First-principles data

Calculations on 3R-WS2 in R3m (uniaxial strain ∥ [1-100]: +1.2%) with DFT-LDA yield a V/N of 17 A^3/atom. In experiments on unstrained WS2 (R3m), the volume is 17.74 Å³/atom (diffraction).
Calculations on Zr3Sc3Ru2Pd4 in I4/mmm with HSE06 hybrid DFT yield a V/N of 18 A^3/atom.
Calculations on B19 MoIr (+1% (001) biaxial strain) with MACE-MPA-0 (machine-learned potential) yield a V/N of 15 A^3/atom. In the lab, unstrained MoIr (Pmma) shows a volume of 14.64 Å³/atom (diffraction).
Calculations on CuZn3Te4 in P-43m (+1% biaxial strain in the (110) plane) with MACE-MPA-0 (machine-learned potential) yield a V/N of 30 A^3/atom.
Calculations on monoclinic CaYPt2 in C2 with r²SCAN+SOC yield a V/N of 22 A^3/atom.
Calculations on Cu4S3O in I-42m (at 2.5 GPa) with r2SCAN meta-GGA yield a V/N of 15 A^3/atom.
With AM05, we obtain for trigonal Ti2SnO6 in P-31m a V/N of 11 A^3/atom.
With r2SCAN meta-GGA, we obtain for rhombohedral Cd3Zn2Se2Te3 in R3m (-0.75% (0001) biaxial strain) a V/N of 30 A^3/atom.
With HSE03, we obtain for Sn8GeSi in I-4 a V/N of 32 A^3/atom.
Calculations on rhombohedral NaAl2BiO6 in R3 with TM yield a V/N of 10 A^3/atom.
Calculations on triclinic BeGa2Te3Se in P1 with OFR2 yield a V/N of 27 A^3/atom.
With HSE06 hybrid DFT, we obtain for cubic Ra2HgSeO6 in Fm-3m a V/N of 15 A^3/atom.
With HSE06 hybrid DFT, we obtain for SiSn in Cm (at 6 GPa) a V/N of 25 A^3/atom.
Calculations on orthorhombic Al4GeHfO10 in Amm2 with PET-MAD-S 1.6 (machine-learned potential) yield a V/N of 10 A^3/atom.
Calculations on rhombohedral BeZnSeTe in R3m with r²SCAN+rVV10 yield a V/N of 23 A^3/atom.
Calculations on rhombohedral In4Al3Sb7 in R3m with r2SCAN meta-GGA yield a V/N of 33 A^3/atom.
With MACE-MPA-0 (machine-learned potential), we obtain for rhombohedral CaIn2SnO6 in R3 (+1.5% (10-10) biaxial strain) a V/N of 14 A^3/atom.
Calculations on trigonal LiGaSe2 in P3m1 with MS2 yield a V/N of 23 A^3/atom. Measurements on LiGaSe2 (Pna21) find a volume of 22.98 Å³/atom (diffraction).
Calculations on ZrTi2Se6 in R-3 (+1.5% biaxial strain in the (0001) plane) with rVV10 yield a V/N of 24 A^3/atom.
Calculations on monoclinic BiSb3Se6 in Pm with r²SCAN+D3(BJ)+SOC yield a V/N of 28 A^3/atom.
With r2SCAN meta-GGA, we obtain for tetragonal HfWO4 in I4_1md a V/N of 12 A^3/atom.
With r2SCAN meta-GGA, we obtain for tetragonal LaAuAl6 in P4/mmm a V/N of 20 A^3/atom.
With Hartree-Fock, we obtain for rhombohedral NaSbSe2 in R-3m (+1.5% (11-20) biaxial strain) a V/N of 29 A^3/atom.
With HSE06 hybrid DFT, we obtain for monoclinic Ba6Se3TeS2 in C2/m a V/N of 36 A^3/atom.
With AM05, we obtain for ScSeF in P63/mmc a V/N of 16 A^3/atom.
With rev-vdW-DF2, we obtain for trigonal SrPbF6 in P312 a V/N of 18 A^3/atom. In experiments on SrPbF6 (P42/mmc), the volume is 15.20 Å³/atom (diffraction).
With DFT (PBEsol), we obtain for Ba2Se2S in Cmc21 a V/N of 30 A^3/atom.
With rMS-RPBEl, we obtain for tetragonal K2CdGeSe4 in I-4 a V/N of 33 A^3/atom.
Calculations on MnSTe in F-43m with PET-OMat-S (machine-learned potential) yield a V/N of 19 A^3/atom.
With DFT (PBEsol), we obtain for tetragonal CaMgSi2Al in I-4m2 (remark: doubtful: two programs disagree under PBEsol) a V/N of 20 A^3/atom.
With AM05, we obtain for orthorhombic CaPtH4 in Immm a V/N of 10 A^3/atom.
Calculations on monoclinic LaYO3 in P2_1/m with r2SCAN meta-GGA yield a V/N of 19 A^3/atom.